Computed values

When Sn2GePb (#122) is calculated with SevenNet-0 (machine-learned potential), the V/N is 35.6 Å³/atom.

We ran r2SCAN on Cd2MgSe3 (#71) and found that its V/N is 22.3 Å³/atom.

We ran r2SCAN+rVV10 on Ta2V2CrRh (#8) and found that its V/N is 14.5 Å³/atom.

When AlGa3TeSeS2 (#1) (P1 configuration, 0% heteroatomic pairs) is calculated with r2SCAN+D3(BJ), the V/N is 24.6 Å³/atom.

We ran r2SCAN+D3(BJ) on V3Te2Se4 (#8) and found that its V/N is 21.3 Å³/atom.

We ran PBEsol on Ru2Ni2Cu2AlGa (#99) and found that its V/N is 12.1 Å³/atom.

When RuNiAl2 (#123) is calculated with HSE06, the V/N is 12.5 Å³/atom.

We ran r2SCAN on ZrNbGa (#139) ([110] axis strained uniaxially by +1%) and found that its V/N is 19.0 Å³/atom.

We ran MACE-MPA-0 (machine-learned potential) on Cd2InSbO6 (#146) ([0001] axis strained uniaxially by +2.25%) and found that its V/N is 13.2 Å³/atom.

We ran HSE06 on MnFeNi4Ga2 (#123) ([001] axis strained uniaxially by +3%) (remark: doubtful: it relaxed to a cell whose proportions differ from the given one's by over 8%) and found that its V/N is 12.2 Å³/atom.

We ran r2SCAN+D3(BJ) on La3Ru2Ge3 (#12) and found that its V/N is 23.1 Å³/atom.

When AlB2N2As (#42) is calculated with r2SCAN+rVV10, the V/N is 11.9 Å³/atom.

We ran PET-OMat-S (machine-learned potential) on Fe2VCSn (#123) (remark: not the ground state) and found that its V/N is 12.4 Å³/atom.

We ran HSE06 on Ba2TlNbO6 (#87) and found that its V/N is 14.8 Å³/atom.

When Li2CdGeS4 (I-42m) is calculated with PET-MAD-S 1.6 (machine-learned potential), the V/N is 21.1 Å³/atom. Measurements on Li2CdGeS4 (Pmn21) find a volume of 21.10 Å³/atom (296 K, diffraction).

When Ba2CdSn2O7 (#139) (at 10 GPa) is calculated with PBEsol, the V/N is 13.8 Å³/atom.